Computed values

Within DFT (LDA), BiTeI (P3m1) is found to have a ΔHf of -0.3 eV per atom. When it is measured, the formation enthalpy is -82.58 kJ/mol (298 K, EMF data of Aliev and Babanly 2008).
YbCl2 (Pbca) was studied in r²SCAN+D3, where its ΔHf equals -2.7 eV per atom. When it is measured, the formation enthalpy is -184.5 kcal/mol (298 K, solution calorimetry).
Within BEEF-vdW, with its ensemble's spread, Heusler Co2MnGe is found to have a ΔHf of -0.2 eV per atom. Experiment gives Co2MnGe (Fm-3m) a formation enthalpy of -0.3275 eV/atom (powder, 298 K, high-temperature direct synthesis calorimetry).
Within DFT (r2SCAN), paraelectric CsH2PO4 is found to have a ΔHf of -2.0 eV per atom. Measurements on CsH2PO4 (P21/m) find a formation enthalpy of -374 kcal/mol (298 K).
Within DFT (r2SCAN), α-Al2O3 is found to have a ΔHf of -3.3 eV per atom. Measurements on it find a formation enthalpy of -1669.8 kJ/mol (α, 298 K).
K2CuGa3Se6 (C2/c) was studied in revPBE, where its ΔHf equals -0.8 eV per atom.
orthorhombic LuFeO3 (Pnma) was studied in vdW-DF2, where its ΔHf equals -2.7 eV per atom.
Within BEEF-vdW, L21 Ni2TiIn is found to have a ΔHf of -0.3 eV per atom. In experiments on it, the formation enthalpy is -114 kJ/mol (298 K, direct reaction calorimetry).
CuSCN (Pbca) was studied in r²SCAN0, where its ΔHf equals 0.1 eV per atom.
Zr2Ag (I4/mmm) was studied in hybrid DFT (HSE06), where its ΔHf equals -0.1 eV per atom.
Within DFT (r2SCAN), UB2 (P6/mmm) is found to have a ΔHf of -0.6 eV per atom. Experiment gives it a formation enthalpy of -164.5 kJ/mol, or -0.5683 eV/atom (298 K).
Within vdW-DF-cx, KZn4(BO3)3 (P2/c) is found to have a ΔHf of -2.0 eV per atom.
Within DFT-PBEsol, tetradymite-type Sb2Te2Se (R-3m) is found to have a ΔHf of -0.2 eV per atom.
Tl2CeP2S7 (P21/c) was studied in DFT (r2SCAN), where its ΔHf equals -0.9 eV per atom.
CdI2-type VCl2 (P-3m1) was studied in PET-OMATPES (a learned potential that was trained on r²SCAN), at its own relaxed structure and not DFT's, where its ΔHf equals -1.7 eV per atom. As measured, it has a formation enthalpy of -452 kJ/mol (298 K).
tetragonal scheelite BiVO4 was studied in SCAN, where its ΔHf equals -2.1 eV per atom.